Calculated properties

Formula; Space group; System; Method; Result; lab value
TiO2(B); C2/m; -1% uniaxial strain along [010]; DFT (PBE); volume per atom 12.2 Å³ per atom; unstrained TiO2 (P42/mnm): volume = 10.41 Å³/atom (diffraction)
BaSe3; No. 113; -; HSE06 hybrid DFT; calculated E_g^dir 1.866 eV; smallest direct gap = 1.7 eV (powder, optical absorption edge)
Sr2H2ClBr; P4mm; at 16 GPa; PET-OMAD-S (machine-learned potential); volume per atom 15.5 Å³ per atom; -
ThNi2; No. 227; -; DFT (PBEsol); volume per atom 15.6 Å³ per atom; ThNi2 (P6/mmm): volume = 17.34 Å³/atom (diffraction)
LuInGa2O6; No. 164; fixed ScInGa2O6 cell; DFT (PBEsol); static relative permittivity 14.4; -
Hf2GeSiO8; No. 82; uniaxial strain ε = +3% along [100]; MACE-MPA-0 (machine-learned potential); "E(ε) − E(0) 8.774 meV atom⁻¹; uniaxial stress (tension positive) 9.235 GPa"; -
antiperovskite Sc3AlC; Pm-3m; -; DFT (PBEsol); bulk modulus K 106 GPa; -
Te3O4; No. 47; at 6 GPa; PBE+D3; volume per atom 20.3 Å³ per atom; -